First-principles data

RhSn2 [I4/mcm, No. 140], +2% (001) biaxial strain | MACE-MPA-0 (machine-learned potential) | V/N 20.7 A^3/atom [observed: unstrained RhSn2 (I4/mcm): volume = 19.25 Å³/atom (diffraction)]
chalcopyrite ZnSiAs2 [I-42d] | PET-MAD-S 1.6 (machine-learned potential) | V/N 21.5 A^3/atom
Cd6ZnS2Se5 [R3m, No. 160], -3.6% (0001) biaxial strain | r²SCAN | V/N 25.9 A^3/atom
In3Se2S [P3m1], at 3 GPa | MACE-MPA-0+D3(BJ) (machine-learned potential) | V/N 26.7 A^3/atom
Zr2Ti2C3 [C2/m, No. 12] | PET-OMat-S (machine-learned potential) | V/N 13.4 A^3/atom
Ag3Zn2F7 [I4/mmm], at 4 GPa | r²SCAN | V/N 12.7 A^3/atom
EuGe2-type BaSi2, -0.75% (11-20) biaxial strain | MS1 | V/N 25.4 A^3/atom [observed: unstrained BaSi2 (P-3m1): volume = 25.20 Å³/atom (diffraction)]
CsKMgPb [Amm2] | r²SCAN | V/N 45.1 A^3/atom
C6H4N2Se [P2_1/c, No. 14], pressurized to 1.5 GPa | r2SCAN+D3(BJ) | V/N 10.8 A^3/atom [observed: C6H4N2Se (P21/c) at ambient pressure: volume = 12.63 Å³/atom (291 K, diffraction)]
Mn2AgAl3 [P4/mmm], -4.5% uniaxial strain along [001] | PBEsol | V/N 13.5 A^3/atom
Sc3Sn3Si2 [P-62m, No. 189] | PET-OMat-S (machine-learned potential) | V/N 21.3 A^3/atom
Mg7S5Se2 [R-3m, No. 166], -1.6% (0001) biaxial strain | r²SCAN | V/N 17.9 A^3/atom
Ba2SrTi3O9 [Cm, No. 8] | PBEsol | V/N 12.4 A^3/atom
Zr2GeC MAX phase, +2.25% (0001) biaxial strain | PET-OMAD-S (machine-learned potential) | V/N 16.6 A^3/atom
C2N2Te3 [Pnma, No. 62], +1.2% (100) biaxial strain | rVV10 | V/N 25.9 A^3/atom
Ti2CdBr4 [C2/m, No. 12] | r²SCAN | V/N 29.1 A^3/atom